Calculated properties

Mg4In2N in I41/amd, no. 141
functional: r²SCAN
bulk modulus: 66 GPa

ZnAl in P-6m2
functional: r²SCAN
bulk modulus: 86 GPa

Sc4As2O in I4/mmm, no. 139
functional: r²SCAN
bulk modulus: 107 GPa

Co10Sb3 in P63/mmc, no. 194
functional: r²SCAN
bulk modulus: 97 GPa

NiPdPt2 in P4/mmm, no. 123
functional: r²SCAN
bulk modulus: 230 GPa

Sc3Nb6C8 in P-31m, no. 162
functional: r²SCAN
bulk modulus: 223 GPa

Be2AsBr in I-42d, no. 122
functional: r²SCAN
bulk modulus: 49 GPa

AgAuScInO4 in R3m, no. 160
functional: r²SCAN+rVV10
bulk modulus: 143 GPa

Ca3MoO6 in Ia-3, no. 206
functional: r²SCAN+U
bulk modulus: 120 GPa

PtTe5 in P2/m, no. 10
functional: r²SCAN+rVV10
bulk modulus: 42 GPa

Ag3CrF6 in P21/c, no. 14
functional: r²SCAN
bulk modulus: 62 GPa

Sr2AuReO6 in P21/c, no. 14
functional: r²SCAN
bulk modulus: 47 GPa

Cs2AuTl2In4 in I4/mmm, no. 139
functional: PBEsol
bulk modulus: 17 GPa

Be2SbI in Pna21, no. 33
functional: r²SCAN
bulk modulus: 39 GPa

wurtzite MgTe
functional: r²SCAN
bulk modulus: 37 GPa

ordered ZrFeGe0.5Si0.5 in Pmc21, no. 26
functional: r²SCAN
bulk modulus: 144 GPa

SnGe2Si in Cmcm
functional: r²SCAN
bulk modulus: 66 GPa

LiMgSbO4 in I-4, no. 82
functional: r²SCAN
bulk modulus: 110 GPa

Sr6Bi2Te3 in C2/m, no. 12
functional: r²SCAN+rVV10
bulk modulus: 26 GPa

MoGaAl in P3212, no. 153
functional: r²SCAN
bulk modulus: 158 GPa

Sc4SbTe3 in I4/mmm, no. 139
functional: r²SCAN+rVV10
bulk modulus: 70 GPa

NaBa2BiSe in P63/mmc
functional: r²SCAN
bulk modulus: 29 GPa

Ba3VSe5 in I4/mcm
functional: r²SCAN+rVV10
bulk modulus: 39 GPa

bismite (Bi2O3)
functional: PBEsol
bulk modulus: 65 GPa
experiment: bulk modulus = 85.4 GPa (alpha, monoclinic, powder, 300 K, high-pressure synchrotron XRD)

BaNi2Co2O8 in P2/m, no. 10
functional: r²SCAN+U+rVV10
bulk modulus: 97 GPa

V2MnSi6 in C222, no. 21
functional: r²SCAN
bulk modulus: 182 GPa

Cd6Zn(SH)S6Cl in Pm, no. 6
functional: r²SCAN+rVV10
bulk modulus: 40 GPa

BiIn3(BO3)4 in R-3c, no. 167
functional: r²SCAN
bulk modulus: 159 GPa

ordered Ni3ZnGa1.5Al0.5 in P3m1, no. 156
functional: r²SCAN
bulk modulus: 174 GPa

Al3C4 in P63/mmc, no. 194
functional: r²SCAN
bulk modulus: 150 GPa

ScTaO4 in C2/m
functional: r²SCAN
bulk modulus: 177 GPa

stannite Cu2HgGeTe4 in I-42m, no. 121
functional: r²SCAN+rVV10
bulk modulus: 55 GPa